Computed values

| crystal | symmetry | case | functional | remark | result | experimental value |
|---|---|---|---|---|---|---|
| VW2 intermetallic | No. 139 | - | GGA-PBEsol | - | lowest optical phonon at the zone centre (negative if imaginary) 165.5 cm⁻¹ | - |
| cubic ReO3 | Pm-3m | at 3 GPa | GGA-PBEsol | - | lowest optical phonon at the zone centre (negative if imaginary) 372.4 cm⁻¹; electron-phonon coupling constant λ 0.197; electrons' mean free path at 300 K 27.24 nm | - |
| platinum tin germanide (Pt10SnGe) | No. 2 | - | HSE | - | volume 16 Å³ per atom | - |
| B4PAsSb2 | No. 25 | - | r²SCAN | - | formation energy 0.1 eV per atom | - |
| cesium gallium hydride (CsGaH4) | No. 216 | - | r2SCAN+D3(BJ) | - | formation energy -0.2 eV per atom | - |
| Ru2RhNi intermetallic | No. 10 | - | SevenNet-l3i5 (machine-learned potential) | - | lowest optical phonon at the zone centre (negative if imaginary) 46.77 cm⁻¹ | - |
| strontium calcium bromide (SrCaBr2) | No. 166 | - | HSE | - | lowest optical phonon at the zone centre (negative if imaginary) 25.78 cm⁻¹ | - |
| HgSn | Pm-3m | - | GGA-PBEsol | - | volume 25 Å³ per atom | - |
| TaTi2Si3C6 | P3m1 | - | PET-MAD-S 1.6 (machine-learned potential) | - | shear modulus (Hill average) 108.8 GPa; Young's modulus (Hill average) 274.1 GPa; elastic constant C11 360.8 GPa; elastic constant C12 102.4 GPa; elastic constant C13 96.57 GPa; elastic constant C33 399.4 GPa | - |
| tin lead germanide (SnPbGe2) | No. 26 | (001)-plane biaxial strain: -0.8% | r²SCAN | - | volume 30 Å³ per atom | - |
| CdZnSeTe | No. 24 | at a pressure of 8 GPa | HSE | - | volume 25 Å³ per atom | - |
| MgLaAg2Zn2 intermetallic | No. 164 | - | r²SCAN | - | lowest optical phonon at the zone centre (negative if imaginary) 53.13 cm⁻¹ | - |
| tin germanide (SnGe) | No. 186 | - | GFN1-xTB (tight binding) | - | volume 28 Å³ per atom | - |
| CsSnCl2Br | No. 8 | - | GGA-PBEsol | without LO-TO splitting | highest zone-center phonon frequency 91 cm⁻¹ | - |
| Li3Ga | Fm-3m | on the lattice of Li3Au | GGA-PBEsol | doubtful: two programs disagree under PBEsol | resistivity at 300 K 13 μΩ cm | - |
| Sc6Bi3TeSe2 | No. 12 | - | GGA-PBEsol | - | density of states within about 0.4 eV of the Fermi level 0.519 states/eV per atom; shear modulus (Hill average) 39.92 GPa; Young's modulus (Hill average) 101.2 GPa; Poisson's ratio (Hill average) 0.268; longitudinal speed of sound in a polycrystal 4.256 km/s; transverse speed of sound in a polycrystal 2.397 km/s | - |
| WPt | Pmma | - | PET-OMAD-S (machine-learned potential) | without LO-TO splitting | highest zone-center phonon frequency 177 cm⁻¹ | - |
| Sr2Pd intermetallic | No. 139 | - | r²SCAN | without LO-TO splitting | highest zone-center phonon frequency 135 cm⁻¹ | - |
| Mg3BN3 | P4/mmm | +3% biaxial strain in the (001) plane | GGA-PBEsol | without LO-TO splitting | highest zone-center phonon frequency 1722 cm⁻¹ | - |
| InAl3Bi4 | Cm | on the lattice of InAl3Sb4 | r²SCAN | without LO-TO splitting | highest zone-center phonon frequency 326 cm⁻¹ | - |
| Fe3PtPd2 intermetallic | No. 65 | - | GGA-PBEsol | - | net magnetic moment 1.6 μB per atom | - |
| RbClF | I4/mmm | on the lattice of CsClF | GGA-PBEsol | - | static dielectric constant 15 | - |
| scandium tin telluride (ScSnTe) | No. 129 | at a pressure of 1 GPa | GGA-PBEsol | - | lowest optical phonon at the zone centre (negative if imaginary) 43.32 cm⁻¹ | - |
| cobalt arsenide (CoAs2) | No. 14 | -1% axial strain in the [010] direction | r²SCAN | without LO-TO splitting | highest zone-center phonon frequency 328 cm⁻¹ | - |
| Mg4SnSiO8 | No. 216 | - | PET-OMat-S (machine-learned potential) | - | bulk modulus 148 GPa | - |
| InSBr | Pmn21 | - | BEEF-vdW | - | formation energy -0.8 eV per atom | - |
| B3 AlSb | - | - | PET-OMAD-S (machine-learned potential) | - | volume 29 Å³ per atom | volume 28.86 Å³/atom (diffraction) |
| ZnSiN2 | R3m | - | MACE-MPA-0 (machine-learned potential) | - | lowest optical phonon at the zone centre (negative if imaginary) 153.7 cm⁻¹ | - |
| Na2AcYTeS3 | No. 6 | - | GGA-PBEsol | - | bulk modulus 37 GPa | - |
| lanthanum scandium oxide (LaSc3O6) | No. 146 | - | r²SCAN | doubtful | mean electron effective mass 3.30 electron masses | - |
| Zr5Hg intermetallic | No. 123 | at the lattice parameters of Zr5Zn | LDA | - | density of states within about 0.2 eV of the Fermi level 1.002 states/eV per atom | - |
| Cu2ZnSiS2Se2 | Fmm2 | at 4 GPa | GGA-PBEsol | - | theoretical smallest direct gap 0.971 eV | - |